Simulation summary

Ge2N2O (Cmc2_1, orthorhombic), +2% axial strain in the [010] direction
functional: PBEsol
V/N: 14.2 Å³/atom
experimental value: unstrained Ge2N2O (Cmc21): volume 13.68 Å³/atom (diffraction)

ZnCa4O5 (I4/mmm, tetragonal)
functional: LDA
average electron effective mass: 0.50 mₑ

HfSSe (C2/m)
functional: PBE+D3(BJ)
lattice parameter along the a axis: 13.41 Å
unit cell dimension b: 3.662 Å
cell length c: 6.334 Å
ρ: 6.954 g/cc
mean distance to the closest neighbouring atom: 2.577 Å
interaxial angle β in the conventional cell: 117.3 °

tetragonal Pt2Si, at 2.5 GPa
functional: r2SCAN
DOS within ~0.2 eV of EF: 0.236 states/eV per atom
average band velocity magnitude at EF: 11.07 10⁵ m/s

wurtzite ZnO (P6_3mc, hexagonal), +1.2% axial strain in the [0001] direction
functional: r2SCAN
calculated smallest direct gap: 1.211 eV
experimental value: unstrained ZnO (hexagonal, P63mc): band gap 3.35 eV

ZrNb2O6 (Immm, orthorhombic), ε_biax = -2.25% in the (001) plane, all other strains zero
functional: PBE
remark: doubtful
strain-induced change in total energy: 20.38 meV per atom

Mn2CoNi (P2/m), -1.2% biaxial strain in the (001) plane
functional: PBEsol
lattice parameter along the a axis: 4.135 Å
unit cell dimension b: 2.394 Å
cell length c: 4.265 Å
ρ: 9.458 g/cc
mean distance to the closest neighbouring atom: 2.389 Å
minimum first-shell coordination distance d_min of Co: 2.389 Å

In2SeS (R3m)
functional: GW (G0W0 from PBE)
calculated band gap Eg: 1.14 eV

AgTlS (Pnma)
functional: MACE-MPA-0 (machine-learned potential)
Hill shear modulus: 8.62 GPa
Young's modulus (Voigt–Reuss–Hill average): 23.41 GPa
Voigt-Reuss-Hill Poisson ratio ν_VRH: 0.358
polycrystalline P-wave velocity: 2.297 km/s
speed of sound (shear waves, polycrystal): 1.079 km/s
Debye temperature ΘD from the average sound velocity: 122.5 K

TaTiScO6 (P4_2nm, tetragonal), in the AlTiTaO6 lattice
functional: PBE
lowest zone-center optical phonon frequency (negative if imaginary): -47.01 cm⁻¹
relative permittivity εr (electronic contribution, averaged over directions): 6.040
isotropically averaged refractive index n(λ → ∞): 2.458
birefringence n∥ − n⊥ relative to the optic axis: 0.112

GeC (P3m1), -1.5% biaxial strain in the (0001) plane
functional: HSE06@PBE
calculated band gap Eg: 2.63 eV

L12 Ni3Si
functional: PBEsol
remark: without LO-TO splitting
highest phonon wavenumber at q = 0 (without LO–TO splitting): 329 cm⁻¹

t-ZrO2, ε_biax = -0.5% in the (001) plane
functional: PBEsol
remark: without LO-TO splitting
highest phonon wavenumber at q = 0 (without LO–TO splitting): 648 cm⁻¹
experimental value: unstrained ZrO2 (tetragonal, P42/nmc): highest zone-centre phonon 648 cm⁻¹ (powder, Raman spectroscopy)

SnGa (P6_3/mmc, hexagonal)
functional: PET-MAD-S 1.6 (machine-learned potential)
V/N: 24.1 Å³/atom

ordered InAs0.5Sb0.5 (R-3m, rhombohedral)
functional: PBEsol+SOC
DOS within ~0.2 eV of EF: 0.535 states/eV per atom
average band velocity magnitude at EF: 7.776 10⁵ m/s

Fe3Ni2Pt (P3m1, trigonal)
functional: PBEsol
DOS within ~0.2 eV of EF: 0.831 states/eV per atom
DOS spin polarization near EF: -58.23 %
largest on-site spin moment: 2.786 μB

NaSbS2 (R-3m)
functional: HSE06@PBE
calculated band gap Eg: 1.57 eV
experimental value: NaSbS2 (C2/c): optical gap 1.73 eV (at room temperature, by diffuse reflectance, on a powder)

tausonite (TiSrO3), ε_biax = -1% in the (001) plane
functional: LDA
lowest zone-center optical phonon frequency (negative if imaginary): -76.98 cm⁻¹
relative permittivity εr (electronic contribution, averaged over directions): 6.346
experimental value: unstrained TiSrO3 (cubic perovskite, Pm-3m): electronic permittivity 5.1 (single crystal, ellipsometry)

VNbTi2O8 (Cm, monoclinic), ε_biax = +2% in the (001) plane
functional: PET-OMat-S+D3(BJ) (machine-learned potential)
strain-induced change in total energy: 10.03 meV per atom
average in-plane stress (tensile positive): 6.165 GPa

In3AsSb2 (I4/mmm, tetragonal)
functional: PBE
calculated band gap Eg: 0.00 eV

NiTiSi2 (P4/mmm, tetragonal), +2% axial strain in the [001] direction
functional: MACE-MPA-0 (machine-learned potential)
V/N: 12.6 Å³/atom

Ti3NbHf2C6 (C2/m, monoclinic), ε_biax = -1.2% in the (001) plane
functional: PBE
V/N: 11.0 Å³/atom

SnMn2W (Fm-3m, cubic), ε_biax = +1.2% in the (001) plane
functional: PBE
average band velocity magnitude at EF: 2.728 10⁵ m/s
strain-induced change in total energy: 4.816 meV per atom
average in-plane stress (tensile positive): 4.627 GPa

Al2O3 (R3m, rhombohedral)
functional: rigid-ion Morse (force field)
remark: without LO-TO splitting
highest phonon wavenumber at q = 0 (without LO–TO splitting): 883 cm⁻¹
experimental value: Al2O3 (corundum, R-3c): highest zone-centre phonon 751 cm⁻¹ (ceramic, Raman backscattering)